DFT results

According to TASK, skippenite (Bi2Se2Te) [R-3m] has a calculated smallest direct gap of 1.511 eV. As measured, Bi2Se2Te (alloy, R-3m) has a band gap of 0.25 eV (ARPES at 10-80 K).

At the HSE level, KN3 [P4/mmm] shows a calculated smallest direct gap of 4.937 eV.